How well do first-principles methods describe Dion–Jacobson RbSr2Nb3O10?

### Volume
| source | value | notes |
|---|---|---|
| r²SCAN | 14.74 Å³/atom | calculated |
| HSE | 14.69 Å³/atom | calculated |
| GGA-PBE | 15.13 Å³/atom | calculated |
| expt. | 14.48 Å³/atom | diffraction |